First-principles data

CuY2Te (space group Cmcm, orthorhombic) by r2SCAN+rVV10 => volume 25 Å³ per atom
Ba6Fe8S15 (space group I4/m) by r2SCAN+rVV10 => volume 23 Å³ per atom [measured: volume = 23.01 Å³/atom (diffraction)]